DFT results

Q: What does r²SCAN+SOC give for Ti5Ga in Cmmm?
A: The atomic volume is 16.6 Å3/atom.

Experiment gives Sb2Se3 (Pnma) a highest zone-centre phonon of 213.3 cm⁻¹ (orthorhombic Pbnm, single crystal, Raman spectroscopy).
Q: What does MACE-MPA-0+D3(BJ) (machine-learned potential) give for antimonselite (antimony selenide) (remark: without LO-TO splitting)?
A: The highest Γ-point phonon frequency is 203 1/cm.

Q: What does HSE give for ordered Zr0.5Ti0.5TaSi in P4mm?
A: The enthalpy of formation is -0.68 eV/atom.

Task: estimate the r²SCAN result for Ca3La3AlGa2Si3 in C2.
Answer: enthalpy of formation -0.66 eV/atom

Task: estimate the HSE result for VAl2 in P6/mmm.
Answer: atomic volume 14.4 Å3/atom

Task: estimate the TM result for Pt4CuAl3 in P4/mmm (remark: doubtful: it includes the strain energy of another functional's geometry).
Answer: enthalpy of formation -0.77 eV/atom

Task: estimate the SevenNet-0 (machine-learned potential) result for MnNiO2 in Cmmm (at 4 GPa).
Answer: minimum optical phonon frequency ω_min at the Γ point (imaginary modes negative) -131.6 1/cm

Task: estimate the r²SCAN result for TaNi in P21/m.
Answer: atomic volume 14.1 Å3/atom

Task: estimate the LDA result for BaCoNiSb2 in I-4m2.
Answer: electronic density of states near the Fermi level (within about 0.2 eV) 1.062 states/eV per atom, spin polarization P close to the Fermi level -24.02 % and largest single-site spin moment (m_max) 0.548 Bohr magnetons

Task: estimate the MS-PBEl result for ordered Ba0.5Ca0.5MoN in P-4m2.
Answer: atomic volume 19.3 Å3/atom

Q: What does PET-OMAD-S+D3(BJ) (machine-learned potential) give for LiCuInAlTe3S in P1?
A: The GH is 16.87 GPa, the polycrystalline Young's modulus (Hill) is 45.17 GPa, the maximum zone-centre vibrational frequency of the computational cell is 457.3 1/cm, the enthalpy of mixing ΔH_mix from the I-4 end members LiCuInAlTe4 and LiCuInAlS4 is 11.68 meV/atom, the Poisson's ratio (Hill) is 0.339 and the longitudinal wave speed cL in a polycrystal is 3.686 km/s.

Q: What does SCAN give for HfNbMo2 in Fm-3m?
A: The electronic density of states near the Fermi level (within about 0.2 eV) is 1.094 states/eV per atom and the Fermi velocity averaged over the Fermi surface is 5.507 10⁵ m/s.

Task: estimate the GGA-PBEsol result for Ga2AlIn4P7 in Imm2.
Answer: hole effective mass (harmonic mean over directions) 0.194 m₀, GH 38.66 GPa, polycrystalline Young's modulus (Hill) 98.72 GPa, maximum zone-centre vibrational frequency of the computational cell 427.4 1/cm, enthalpy of mixing ΔH_mix from the Imm2 end members Ga2Al5P7 and Ga2In5P7 -1.605 meV/atom and Poisson's ratio (Hill) 0.277

Task: estimate the GGA-PBEsol result for Sc3ZnGa2 in P4/mmm (remark: without LO-TO splitting).
Answer: highest Γ-point phonon frequency 232 1/cm

Q: What does vdW-DF3-opt2 give for NaYRuH6 in F-43m ((111) in-plane biaxial strain of -0.8%)?
A: The strain energy is 0.633 meV/atom and the average in-plane normal stress (+ tensile, − compressive) is -1.220 GPa.

Task: estimate the GGA-PBEsol result for BaMgOS in P6_3mc.
Answer: minimum optical phonon frequency ω_min at the Γ point (imaginary modes negative) 52.12 1/cm, ⟨ε∞⟩ 4.173, polarization-averaged long-wavelength refractive index 2.043 and signed birefringence (nε − nω) -0.097

Experiment gives ZnMoO4 (P-1) at ambient pressure a volume of 14.27 Å³/atom (diffraction).
Q: What does r²SCAN give for zinc molybdate in I4_1/a (at 12 GPa)?
A: The atomic volume is 10.0 Å3/atom.

Q: What does vdW-DF2 give for Mg2HgI4 in R-3m?
A: The minimum optical phonon frequency ω_min at the Γ point (imaginary modes negative) is 13.23 1/cm.

Q: What does BEEF-vdW give for Ca2H3Br in P-3m1?
A: The calculated band gap is 1.95 eV.

Q: What does HSE give for Ag2MnSbS4 in I-42m?
A: The atomic volume is 24.5 Å3/atom.

Q: What does DD-r²SCANH+SOC give for HfZr2Se3S3 in P1?
A: The calculated band gap is 1.39 eV.

Q: What does r²SCAN give for Ti2Ta3 in C2/m?
A: The minimum optical phonon frequency ω_min at the Γ point (imaginary modes negative) is 55.41 1/cm.

Q: What does optB88-vdW give for Ag2CdVS2Te2 in Fmm2 (remark: doubtful: it includes the strain energy of another functional's geometry)?
A: The enthalpy of formation is -0.34 eV/atom.

Q: What does EAM (force field) give for NiAu5Pd2 in C222?
A: The atomic volume is 15.8 Å3/atom.